Simulation summary

formula	symmetry	system	measured	method	remark	mean atomic volume [Å³ per atom]
Ga₈Te₅Se₃	Pm	Pm-ordered, unlike-pair fraction 53%	-	r²SCAN+D3(BJ)	-	28.3
Hf₃SnSe₇Te	P3m1	-	-	r²SCAN+rVV10	-	26.3
lithium pertechnetate	Cmcm	-	-	PBEsol	-	13.1
TaW3S4Se4	Imm2	-	-	rVV10	-	20.4
MnAl₂TiO₆	R3	(0001) in-plane biaxial strain of -0.5%	-	rigid-ion Morse (force field)	not the ground state	9.6
SrMnSn	P4/nmm	P = 2 GPa	SrMnSn (P4/nmm) at ambient pressure: volume 27.89 Å³/atom (diffraction)	GAM	-	28.1
CaMgC2N4	R-3m	-	-	PBEsol	-	12.5
SnPtS4	Imma	-	-	r2SCAN	-	22.2
Al₂B₄As₃PSb₂	Cm	under uniaxial strain of +3% in the [010] direction	-	HSE06	-	18.1
Cd4S2SeTe	P-4m2	-	-	HSE06	-	28.7
Ca₃STe₂	P3̄m1	-	-	M06-SX	-	29.5
Ir₂AlGa	Fm3̄m	-	-	HSE06	-	13.6
BaPbTa₂S₆	P4/mmm	-	-	r²SCAN+rVV10	-	22.4
InAu₃O₆	P1̄	-	-	SCAN+rVV10	-	13.4
SnSiGeO6	P1	-	-	PET-MAD-S 1.6 (machine-learned potential)	-	14.5
In2Al5P3As4	R3m	-	-	PBEsol	-	23.2